Computed values

monoclinic ordered SiTe0.5S1.5 (P21/c) was studied in r2SCAN+rVV10, where its volume equals 26.6 Å³/atom.
orthorhombic Be2MoO4 (Pnma) was studied in DFT (r2SCAN), where its volume equals 9.8 Å³/atom.
Within r2SCAN0, LuYB2O6 (C2/m) is found to have a volume of 10.5 Å³/atom.
Within DFT (r2SCAN), monoclinic HgSi2O5 (P21/c) is found to have a volume of 15.2 Å³/atom.
trigonal CdTaNbO6 (P3) was studied in DFT (r2SCAN), where its volume equals 12.8 Å³/atom.
Within DFT (r2SCAN), rhombohedral Ta3Ni2Be7 (R-3m) is found to have a volume of 10.8 Å³/atom.
DyAlB4 (Cmmm) was studied in DFT (r2SCAN), where its volume equals 10.1 Å³/atom.
hexagonal aluminum orthoborate (AlBO3) (P6322) was studied in DFT (r2SCAN), where its volume equals 8.1 Å³/atom. In the lab, AlBO3 (R-3c) shows a volume of 7.91 Å³/atom (diffraction).
tetragonal K2(NO3)(N3) (P-421m) was studied in r2SCAN+rVV10, where its volume equals 14.8 Å³/atom.
Within hybrid DFT (HSE06), HgCd3In2As2S4 (Pmn21) is found to have a volume of 26.6 Å³/atom.
Within DFT (r2SCAN), zuktamrurite (iron diphosphide) is found to have a volume of 12.6 Å³/atom.
Sn2AsTe (R-3m) was studied in DFT (r2SCAN), where its volume equals 27.5 Å³/atom.
LuBO3 (Cmcm) was studied in PBE0, where its volume equals 13.3 Å³/atom. When LuBO3 (R-3c) is measured, the volume is 11.31 Å³/atom (diffraction).
Within hybrid DFT (HSE06), tetragonal germanium disulfide (GeS2) (I-42d) is found to have a volume of 24.7 Å³/atom. In experiments on GeS2 (I-42d), the volume is 22.88 Å³/atom (diffraction).
Within r2SCAN+rVV10, tetragonal ZnBeTe2 (P-4m2) is found to have a volume of 25.3 Å³/atom.
Ag3InGa2Se6 (I-4) was studied in r2SCAN+rVV10, where its volume equals 25.5 Å³/atom.
Within DFT-PBEsol, cubic Fe7Ga4Al20 (Pm-3) is found to have a volume of 13.9 Å³/atom.
tetragonal Mn3Fe4Co8Ga (P4/mmm) was studied in DFT (r2SCAN), where its volume equals 11.5 Å³/atom.
Within hybrid DFT (HSE06), tetragonal Cu2CdSiS4 (I-42m) is found to have a volume of 19.4 Å³/atom. Measurements on Cu2CdSiS4 (Pmn21) find a volume of 19.24 Å³/atom (diffraction).
triclinic La4LuSc2AlO12 (P-1) was studied in DFT (r2SCAN), where its volume equals 13.1 Å³/atom.
Within DFT (r2SCAN), orthorhombic Al2GeO5 (Cmcm) is found to have a volume of 9.8 Å³/atom.
orthorhombic IrGe (Pnma) was studied in revTPSS, where its volume equals 15.3 Å³/atom. Experimentally, it has a volume of 15.37 Å³/atom (diffraction).
Within r2SCAN+U, orthorhombic HfVO3 (Pnma) is found to have a volume of 11.1 Å³/atom.
rhombohedral InCrS3 (R-3) was studied in DFT (r2SCAN), where its volume equals 19.6 Å³/atom.